Crystal	Symmetry	Case	experiment	Method	Calculated bandgap energy [eV]
TiWO3	C2/m	-	-	PBEsol	0.00
LaY<sub>5</sub>As<sub>6</sub>	C2/m, no. 12	(010)-oriented surface, 18.5 Å thick	-	HISS	0.00
InAlS<sub>3</sub>	C2/m, no. 12	-	-	HSE06+D3	2.58
InAl<sub>3</sub>P<sub>2</sub>Sb<sub>2</sub>	R3m, no. 160	-	-	HSE06	1.17
VIr3	Pm-3m	(311) surface, 5.7 Å film	-	r²SCAN	0.00
Na<sub>2</sub>TlAs	P2<sub>1</sub>/m, no. 11	(010)-oriented surface, 4.5 Å thick	-	r2SCAN+D4	0.77
indium gallium zinc oxide	Cm, no. 8	-	InGaZnO4 (R-3m): band gap = 3.27 eV (powder, optical gap)	LDA	1.19
VPd	Pnma, no. 62	-	-	HISS	0.00
CaAlSiN3	P21	-	CaAlSiN3 (orthorhombic, Cmc21): band gap = 4.91 eV	N12-SX	4.79
dilithium peroxide	Pnma, no. 62	-	LiO (P63/mmc): optical gap = 3.0 eV (powder, 295 K, UV/Vis diffuse reflectance)	r2SCAN+rVV10	2.65
Hf<sub>2</sub>AlN	R-3m, no. 166	(11-20)-oriented surface, 6.3 Å thick	-	r²SCAN	0.00
ZrSiO4	I41/amd	-	band gap = 6.5 eV (body-centred tetragonal, approximate)	HSE06	6.52
Ir3CuAl3	Cm	-	-	PBEsol	0.00
MgSc<sub>3</sub>In<sub>2</sub>	P-3m1, no. 164	(10-10)-oriented surface, 8.6 Å thick	-	HSE06	0.00
HgZn2Se3	Cc	(010) surface, 12.3 Å film	-	HSE03	1.78
Al4GaN3As2	P1	-	-	HSE06	1.84